According to HSE06, the (100) YTaN2O surface (Pnma) (11.4 Å thick) has a calculated smallest direct gap of 3.231 eV. As measured, bulk YTaN2O (alloy, Pnma) has a band gap of 2.1 eV (diffuse reflectance).